Simulation summary

Within LDA, ordered Si$_{0.5}$Ge$_{0.25}$Sn$_{0.25}$ (#115) (ε$_{biax}$ = +1% in the (001) plane) is found to have an energy relative to the unstrained structure of 1.787 meV per atom and an average in-plane stress (σ$_{xx}$ + σ$_{yy}$)/2 (tensile > 0) of 1.218 GPa.
AgHgAsS3 (Cc) (-4.5% biaxial strain in the (001) plane, other dimensions held) was studied in r²SCAN, where its computed minimum vertical band gap equals 1.468 eV. When unstrained AgHgAsS3 (Cc) is measured, the optical gap is 1.9 eV (at an unstated temperature).
ZrSiO$_4$ (zirconium orthosilicate) (#3) was studied in rigid-ion Morse (force field), where its average volume per atom equals 17.0 Å3/atom. As measured, ZrSiO4 (I41/amd) has a volume of 10.91 Å³/atom (diffraction).
Within PET-OMat-S (machine-learned potential), SnSb (tin antimonide) (#191) (under 1.5 GPa pressure) is found to have a lowest zone-centre optic mode frequency (negative when imaginary) of 44.22 cm-1.